DFT results

We ran PET-OMat-S (machine-learned potential) on Ge₂Al₂S₅ (No. 164) (remark: doubtful: it includes the strain energy of another functional's geometry) and found that its ΔHf is -0.62 eV per atom.
When NbAlLu₄O₁₀ (No. 9) is calculated with GGA-PBE, the reciprocal of the direction-averaged inverse hole effective mass is 6.706 m₀.
When Sn₄Cu₉Ag₃ (No. 6) (uniaxially strained by +3% along [001]) is calculated with GGA-PBE, the lattice constant a is 5.723 angstrom, the unit-cell edge length b is 4.398 angstrom, the unit-cell edge length c is 10.20 angstrom, the density is 8.865 g/cm3, the mean nearest-neighbor separation is 2.680 angstrom and the shortest center-to-vertex distance in the Sn coordination polyhedron is 2.703 angstrom.
We ran GFN1-xTB (tight binding) on CuPt-ordered AlGaAs₂ (uniaxially strained by -1.5% along [0001]) (remark: without LO-TO splitting) and found that its top zone-centre optical mode is 331 cm⁻¹.
When cubic SnCsBr₃ (No. 221) (uniaxially strained by +1% along [110]) is calculated with PET-OMat-S (machine-learned potential), the strain energy Es is 0.206 meV atom⁻¹ and the uniaxial stress σ (positive in tension) is 0.160 GPa.
When SiGe (P-6m2) (+1% uniaxial strain along [11-20]) is calculated with GGA-PBEsol (remark: without LO-TO splitting), the top zone-centre optical mode is 461 cm⁻¹. In experiments on Si0.5Ge0.5 (diamond-type random alloy, Fd-3m), the highest zone-centre phonon is 490 cm⁻¹ (film, 300 K, Raman scattering).
We ran revTPSS on PbBa₃O (No. 221) (using the Sr₃PbO cell parameters) and found that its density of states within about 0.2 eV of the Fermi energy is 0.210 states/eV per atom.
When Al₂GaN₃ (No. 8) (Cm chemical order, 39% hetero-pairs) is calculated with PBE+D3 (remark: doubtful: it includes the strain energy of another functional's geometry), the ΔHf is -1.09 eV per atom.
We ran LDA (VWN) on Au₃Rh₃Mn₂ (No. 115) and found that its magnetization M is 0.93 μ_B/atom.
We ran GGA-PBEsol on a 2D form of SiP (using the GeP cell parameters) and found that its mean nearest-neighbor separation is 2.291 angstrom, its vertical height h between the lowest and highest atoms is 4.590 angstrom and its average distance from the Si site to its 4 nearest neighbors is 2.315 angstrom.
When NbOTe (No. 65) (using the NbOSe cell parameters) is calculated with GGA-PBE, the calculated bandgap is 0.00 eV.
We ran r²SCAN+rVV10 on TiNb₂C (No. 194) and found that its density of states within about 0.2 eV of the Fermi energy is 1.099 states/eV per atom.
When BiSbSe₃ (No. 160) is calculated with PBE+D3, the average volume per atom is 28.1 Å³/atom.
We ran GGA-PBEsol on Bi₃Sb₂Te₅ (No. 166) (under 1.5 GPa pressure) and found that its lattice constant a is 4.721 angstrom, its unit-cell edge length c is 46.88 angstrom, its density is 8.304 g/cm3, its mean nearest-neighbor separation is 3.133 angstrom, its shortest center-to-vertex distance in the Sb coordination polyhedron is 3.100 angstrom and its first-shell Sb bond distance (max.) is 3.126 angstrom.
When Zn₄Mg₃S₃Se₄ (No. 44) (under biaxial strain of -3% in the (001) plane) is calculated with vdW-DF-cx, the calculated direct band gap is 1.925 eV.
We ran PET-OMat-S (machine-learned potential) on Ge3Si3N8 (R3) (-2.4% biaxial strain in the (10-10) plane) and found that its average volume per atom is 10.3 Å³/atom.
When NiTaSi (No. 216) is calculated with MACE-MPA-0 (machine-learned potential), the bulk modulus is 233 GPa.
When B₅P₃As₂ (No. 160) (+3% (0001) biaxial strain, out-of-plane dimension fixed) is calculated with GFN1-xTB (tight binding), the reciprocal of the direction-averaged inverse hole effective mass is 0.235 m₀, the strain energy Es is 27.51 meV atom⁻¹ and the mean biaxial stress (tension positive) is 10.99 GPa.
We ran r²SCAN+rVV10 on MoWSn₂S₈ (No. 25) and found that its density of states within about 0.4 eV of the Fermi energy is 0.299 states/eV per atom.
We ran r2SCAN meta-GGA on cubic HfSrO₃ (under 12 GPa pressure) and found that its Voigt-Reuss-Hill Poisson ratio ν_VRH is 0.270, its longitudinal wave velocity of the polycrystalline aggregate is 7.048 km s⁻¹, its polycrystalline shear wave velocity is 3.959 km s⁻¹ and its Debye characteristic temperature from elastic data is 557.0 K. As measured, HfSrO3 (orthorhombic perovskite, Pnma) at ambient pressure has a longitudinal speed of sound of 6118 m/s, or 6.118 km/s (ceramic, 298 K, 91% dense, ultrasonic pulse-echo), a transverse speed of sound of 3.531 km/s (ceramic, 298 K, 91% dense, ultrasonic pulse-echo) and a Debye temperature of 490 K (ceramic, from elastic constants, 91% dense, ultrasonic pulse-echo).
When NbTaLi₂O₆ (No. 123) is calculated with GGA-PBEsol (remark: doubtful), the reciprocal of the direction-averaged inverse hole effective mass is 1.786 m₀.
When a 2D form of Mn₂AsPS₆ (under an in-plane biaxial strain of +1.5%) is calculated with HSE06 hybrid DFT (remark: doubtful), the workfunction is 6.05 eV.
When GaInCu₂Se₄ (No. 82) is calculated with mBJ, the calculated bandgap is 0.54 eV.
We ran GGA-PBEsol on a sheet of Sn3V2O8 and found that its CBM depth below vacuum is 3.53 eV.
When AlNiAg (No. 160) is calculated with EAM (force field) (remark: doubtful: it relaxed to a cell whose proportions differ from the given one's by over 8%), the shear modulus (VRH average) is 34.10 GPa, the Hill Young's modulus EH is 92.90 GPa, the C11 is 171.1 GPa, the C12 is 100.5 GPa, the C13 is 78.91 GPa and the C33 is 157.5 GPa.
When W (No. 229) is calculated with r2SCAN meta-GGA, the C44 is 146.8 GPa, the Voigt-Reuss-Hill Poisson ratio ν_VRH is 0.292, the longitudinal wave velocity of the polycrystalline aggregate is 5.292 km s⁻¹, the polycrystalline shear wave velocity is 2.868 km s⁻¹ and the Debye characteristic temperature from elastic data is 380.3 K. In experiments on it, the C44 is 160 GPa (bcc), the Poisson's ratio is 0.28 (wire), the longitudinal speed of sound is 5174 m/s, the transverse speed of sound is 2887 m/s (293 K, annealed) and the Debye temperature is 312 K (298 K).
We ran SevenNet-l3i5 (machine-learned potential) on LiNbO3-type TiZnO₃ and found that its average volume per atom is 10.6 Å³/atom.
When AlGa₃N₄ (No. 6) (under biaxial strain of -1.5% in the (001) plane) is calculated with PET-MAD-S 1.6 (machine-learned potential), the strain energy Es is 6.400 meV atom⁻¹ and the mean biaxial stress (tension positive) is -6.197 GPa.
When CoSb₃ (No. 204) is calculated with HSE06 hybrid DFT, the calculated bandgap is 0.74 eV. Experimentally, it has a band gap of 0.03 eV (skutterudite, ultraviolet photoemission spectroscopy).
We ran Stillinger-Weber (force field) on Zn₅S₄Se (No. 119) (under biaxial strain of +1.2% in the (001) plane) and found that its average volume per atom is 20.6 Å³/atom.
When Co₅HgF₁₂ (No. 65) is calculated with PBE+U, the average volume per atom is 12.9 Å³/atom.
When SnCdGe2Sb4 (Cm) is calculated with PET-OMat-S (machine-learned potential), the ΔHf is 0.21 eV per atom.